Calculated properties

Crystal	Space group	Case	Functional	Remark	Result	experimental value
tin silicide (Sn₃Si₇)	R3m	-	DFT (LDA)	-	density of states within about 0.4 eV of the Fermi energy 0.066 states/eV per atom	-
MoRu₂Al intermetallic	Fm-3m	-	revPBE	doubtful	density of states within about 0.4 eV of the Fermi energy 0.748 states/eV per atom	-
TaPbS2	P63/mmc	O substituting for S, 25% O	WC	-	density of states within about 0.4 eV of the Fermi energy 0.305 states/eV per atom	-
tantalum tungsten nitride (TaWN₂)	Pmm2	O_N defect (next to 6 Ta), 1 in every 12 substituted	r²SCAN+D3(BJ)	-	density of states within about 0.4 eV of the Fermi energy 0.415 states/eV per atom	-
HfTa2Nb2C5	Imm2	-	LAK	-	density of states within about 0.4 eV of the Fermi energy 0.286 states/eV per atom	-
KNa intermetallic	Pm-3m	-	revPBE+D3	-	density of states within about 0.4 eV of the Fermi energy 0.606 states/eV per atom	-
Cu	Fm-3m	neutral Cu vacancy, 27-atom cell	DFT (PBE)	-	density of states within about 0.4 eV of the Fermi energy 0.261 states/eV per atom	-
Heusler LiPd2Ge	Fm-3m	-	DFT (LDA)	-	density of states within about 0.4 eV of the Fermi energy 0.449 states/eV per atom	-
NbMoS₂Se₂	P-6m2	-	DFT (r2SCAN)	-	density of states within about 0.4 eV of the Fermi energy 0.410 states/eV per atom	-
β-titanium trichloride	P6₃/mcm	-	DFT (LDA)	doubtful	density of states within about 0.4 eV of the Fermi energy 0.463 states/eV per atom	-
Nb4CoSi	P4/mcc	-	DFT (r2SCAN)	-	density of states within about 0.4 eV of the Fermi energy 0.830 states/eV per atom	-
vanadium aluminum antimonide (V₆AlSb)	Pm-3	v_Al⁰ defect, supercell of 32 atoms	DFT (PBEsol)	-	density of states within about 0.4 eV of the Fermi energy 1.338 states/eV per atom; M_tot per cell 3.867 Bohr magnetons; maximum local spin moment 0.170 Bohr magnetons	-
VHfTa₂Ti₄Si₈	Cmmm	-	DFT (PBEsol)	-	density of states within about 0.4 eV of the Fermi energy 0.583 states/eV per atom; E_mix (ref. Ti₂TaVSi₄ and Ti₂TaHfSi₄, both Pmmm) 7.332 meV/atom	-
platinum palladium nickel silicide (Pt₂PdNiSi₄)	Pm	Cu_Ni defect, 1 in every 4 substituted	DFT (r2SCAN)	-	density of states within about 0.4 eV of the Fermi energy 0.276 states/eV per atom	-
molybdenum iron cobalt boride (Mo₃FeCo₂B₃)	Amm2	-	DFT (PBE)	-	density of states within about 0.4 eV of the Fermi energy 0.727 states/eV per atom; spin polarization around the Fermi energy -1.15 %; maximum local spin moment 1.333 Bohr magnetons	-
Si4Ge3C	P-42m	neutral Ge-on-Si antisite, under -3% of biaxial strain in the (001) plane, 32-atom cell	WC	-	density of states within about 0.4 eV of the Fermi energy 0.118 states/eV per atom	-
gamma-nickel	-	-	DFT (PBE)	-	density of states within about 0.4 eV of the Fermi energy 1.533 states/eV per atom; spin polarization around the Fermi energy -70.79 %; maximum local spin moment 0.648 Bohr magnetons	ordered moment 0.6 μB (for Ni, reduced to saturation at 0 K)
MoSi2C3	P3m1	-	DFT (PBE)	-	density of states within about 0.4 eV of the Fermi energy 0.341 states/eV per atom; G_VRH 125.0 GPa; E_VRH 313.5 GPa; elastic tensor component C11 413.5 GPa; elastic tensor component C12 122.1 GPa; elastic tensor component C13 96.97 GPa	-
β-lithium aluminide	Fd-3m	Zn_Al defect, with 6.25% zinc	PW91	doubtful	density of states within about 0.4 eV of the Fermi energy 0.144 states/eV per atom	-
niobium tantalum oxide (NbTa₃O₈)	P4/mmm	Sc_Nb defect, 1 in every 4 substituted	DFT (r2SCAN)	doubtful	density of states within about 0.4 eV of the Fermi energy 0.768 states/eV per atom	-
SnNbS₂Se₂	P3m1	-	r²SCAN+rVV10	-	density of states within about 0.4 eV of the Fermi energy 0.317 states/eV per atom	-
tungsten molybdenum nitride (W₃Mo₂N₅)	Cm	Bᵢ⁰ defect, supercell of 30 atoms	DFT (r2SCAN)	-	density of states within about 0.4 eV of the Fermi energy 0.388 states/eV per atom	-
hafnium aluminum niobium carbide (HfAl₄NbC₆)	C2/m	-	DFT (PBE)	-	density of states within about 0.4 eV of the Fermi energy 0.496 states/eV per atom; E_mix (ref. Hf₅NbC₆ and Al₅NbC₆, both C2/m) 78.04 meV/atom	-
Hf2ZrCN2	Imm2	neutral Zr vacancy, under -1% of biaxial strain in the (001) plane (on the ordered crystal's own axes), 30-atom cell	vdW-DF-cx	-	density of states within about 0.4 eV of the Fermi energy 0.206 states/eV per atom	-
TaW3S8	Cm	-	PBE+D3(BJ)	doubtful	density of states within about 0.4 eV of the Fermi energy 0.229 states/eV per atom	-
ScAl	R-3m	Cd substituting for Al, under +4.5% of biaxial strain in the (111) plane, 1 in 16	RPBE	-	density of states within about 0.4 eV of the Fermi energy 0.588 states/eV per atom	-
hafnium titanium carbide (HfTiC₂)	R-3m	Ta_Ti defect, 1 in every 7 substituted	LAK	-	density of states within about 0.4 eV of the Fermi energy 0.130 states/eV per atom	-
tin germanide (SnGe)	R-3m	-	PBE+D3(BJ)	-	density of states within about 0.4 eV of the Fermi energy 0.074 states/eV per atom	-
sodium titanium oxide (NaTi₂O₃)	P-3m1	F_O defect (6-fold site), with 16.7% fluorine	TPSS	-	density of states within about 0.4 eV of the Fermi energy 0.597 states/eV per atom	-
titanium tantalum tungsten nitride (Ti₂TaWN₄)	P3m1	-	WC	-	density of states within about 0.4 eV of the Fermi energy 0.401 states/eV per atom	-
VMoS₂Te₂	P-6m2	Al_Mo defect, 1 in every 4 substituted	PBE+D3(BJ)	-	density of states within about 0.4 eV of the Fermi energy 0.590 states/eV per atom; spin polarization around the Fermi energy -12.63 %; M_tot per cell 4.356 Bohr magnetons; maximum local spin moment 0.867 Bohr magnetons	-
CaIn intermetallic	I4/mmm	-	DFT (PBEsol)	-	density of states within about 0.4 eV of the Fermi energy 0.451 states/eV per atom	-